Simulation summary

[DFT (r2SCAN)] FeNbF6 (Fm-3m), at 3 GPa: maximum atom-resolved spin moment = 3.689 Bohr magnetons
[AM05+U] AmOCl (P4/nmm), +2.25% uniaxial strain along [110], other dimensions held: maximum atom-resolved spin moment = 6.115 Bohr magnetons
[DFT (PBEsol)] Fe2Co2Ni (R3m), -1.2% biaxial strain in the (0001) plane: maximum atom-resolved spin moment = 2.215 Bohr magnetons, E_strain = 4.356 meV atom⁻¹
[HSEsol] MgMnCu2N (P4/mmm): maximum atom-resolved spin moment = 3.543 Bohr magnetons
[DFT (r2SCAN)] Gd2CN2O2 (P-3m1), -1.6% biaxial strain in the (0001) plane: maximum atom-resolved spin moment = 6.752 Bohr magnetons, E_strain = 5.481 meV atom⁻¹, average in-plane stress (σxx + σyy)/2 (tensile > 0) = -3.541 GPa
[hybrid DFT (HSE06)] Mn6SiC2F6 (P-31m): maximum atom-resolved spin moment = 4.182 Bohr magnetons
[mTASK] cubic double perovskite Sr2CrNbO6, spins alternating (111) planes: maximum atom-resolved spin moment = 3.005 Bohr magnetons
[mBEEF] NaPuCO5 (P63/mmc): maximum atom-resolved spin moment = 3.261 Bohr magnetons
[DFT (r2SCAN)] AgNi2IO6 (R3), -2% biaxial strain in the (0001) plane (remark: not the ground state): maximum atom-resolved spin moment = 1.694 Bohr magnetons, E_strain = 7.961 meV atom⁻¹, average in-plane stress (σxx + σyy)/2 (tensile > 0) = -5.606 GPa
[HLE17] Cr2O3 (Immm), spins up-up-down: maximum atom-resolved spin moment = 2.979 Bohr magnetons; vs lab value: Cr2O3 (corundum, R-3c): ordered moment 2.76 μB (for Cr, extrapolated to 0 K)
[DFT (PBEsol)] CdMnSe2 (Cm), -0.8% biaxial strain in the (001) plane: maximum atom-resolved spin moment = 4.128 Bohr magnetons, E_strain = 0.834 meV atom⁻¹, average in-plane stress (σxx + σyy)/2 (tensile > 0) = -0.623 GPa
[DFT (PBEsol)] Cr3Hf2Ta3C8 (P2/m), +3% uniaxial strain along [001]: maximum atom-resolved spin moment = 1.659 Bohr magnetons, uniaxial stress (tension positive) = 12.80 GPa
[WC] CrGa (Fd-3m), on the lattice of CrAl: maximum atom-resolved spin moment = 1.606 Bohr magnetons
[DFT (PBEsol)] PbMnWO6 (P312), spins 90° spiral: maximum atom-resolved spin moment = 2.676 Bohr magnetons, ΔE vs. the calculation with initially parallel spins = -3.105 meV per Mn atom
[DFT (PBEsol)] Cr5Ir (P4/mmm), at 4 GPa (remark: doubtful): maximum atom-resolved spin moment = 0.291 Bohr magnetons
[vdW-DF] KRuO3 (P2_1/c) (remark: doubtful: the k-mesh, or the interpolation on it, may be too coarse): maximum atom-resolved spin moment = 0.149 Bohr magnetons
[hybrid DFT (HSE06)] SrV10O15 (Cmce), +3% uniaxial strain along [010], other dimensions held (remark: doubtful): maximum atom-resolved spin moment = 1.847 Bohr magnetons
[DFT (PBEsol)] MnBeSe2 (P-4m2), spins 120° spiral: maximum atom-resolved spin moment = 4.077 Bohr magnetons, ΔE vs. the calculation with initially parallel spins = -195.0 meV per Mn atom
[HSE12] Sr2MnTaO6 (Fm-3m): maximum atom-resolved spin moment = 3.802 Bohr magnetons
[DFT-LDA] C4H12Br4FeAs (F-43m), +1.5% shear strain between [001] and [110]: maximum atom-resolved spin moment = 3.771 Bohr magnetons
[hybrid DFT (HSE06)] Li2MnSiSe4 (I-42m), +2.25% biaxial strain in the (001) plane, other dimensions held: maximum atom-resolved spin moment = 4.534 Bohr magnetons, E_strain = 6.806 meV atom⁻¹, average in-plane stress (σxx + σyy)/2 (tensile > 0) = 1.994 GPa
[DFT (PBEsol)] YRu3Ni2 (P6/mmm), on the lattice of YFe3Ni2: maximum atom-resolved spin moment = 0.000 Bohr magnetons
[hybrid DFT (HSE06)] Gd2CuO4 (I4/mmm), at 8 GPa: maximum atom-resolved spin moment = 6.838 Bohr magnetons
[LAK] CrSn2O6 (P42/mnm), -2.4% uniaxial strain along [110]: maximum atom-resolved spin moment = 2.156 Bohr magnetons, median photon energy hν for optical transitions = 5.216 eV, E_strain = 8.786 meV atom⁻¹, uniaxial stress (tension positive) = -9.865 GPa
[DFT (r2SCAN)] CsVCl3 (P6_3/mmc), +1% biaxial strain in the (0001) plane (remark: doubtful: the run may have ended in a false, metastable or unconverged electronic or spin state): maximum atom-resolved spin moment = 2.003 Bohr magnetons, E_strain = 0.375 meV atom⁻¹, average in-plane stress (σxx + σyy)/2 (tensile > 0) = 0.369 GPa; vs lab value: unstrained CsVCl3 (P63/mmc): ordered moment 1.97 μB (for V, neutron diffraction)
[DFT (r2SCAN)] antifluorite K2ReCl6, +1.5% uniaxial strain along [001] (remark: not the ground state): maximum atom-resolved spin moment = 2.488 Bohr magnetons, E_strain = 0.243 meV atom⁻¹, uniaxial stress (tension positive) = 0.279 GPa; vs lab value: unstrained K2ReCl6 (Fm-3m): ordered moment 2.7 μB (for Re, neutron diffraction)
[DFT (r2SCAN)] BaVAs2O8 (C2/m), +1% biaxial strain in the (001) plane, other dimensions held: maximum atom-resolved spin moment = 0.993 Bohr magnetons, E_strain = 1.239 meV atom⁻¹, average in-plane stress (σxx + σyy)/2 (tensile > 0) = 1.774 GPa
[DFT (PBEsol)] NiNbGe2 (P4/nmm), spins alternating (100) planes: maximum atom-resolved spin moment = 0.000 Bohr magnetons, ΔE relative to the ferromagnetic (FM) start = 5.03 meV per Ni atom
[hybrid DFT (HSE06)] Ca2RuO4 (Cmce), at 12 GPa: maximum atom-resolved spin moment = 1.491 Bohr magnetons; vs lab value: Ca2RuO4 (S-Pbca (insulating)) at ambient pressure: ordered moment 1.3 μB (for Ru, neutron powder diffraction)
[hybrid DFT (HSE06)] Y2Mo2O7 (Fd-3m), at 5 GPa: maximum atom-resolved spin moment = 1.794 Bohr magnetons
[LDA (VWN)] ErOH (F-43m): maximum atom-resolved spin moment = 2.812 Bohr magnetons
[DFT (r2SCAN)] RbVS2O8 (C2/m): maximum atom-resolved spin moment = 1.860 Bohr magnetons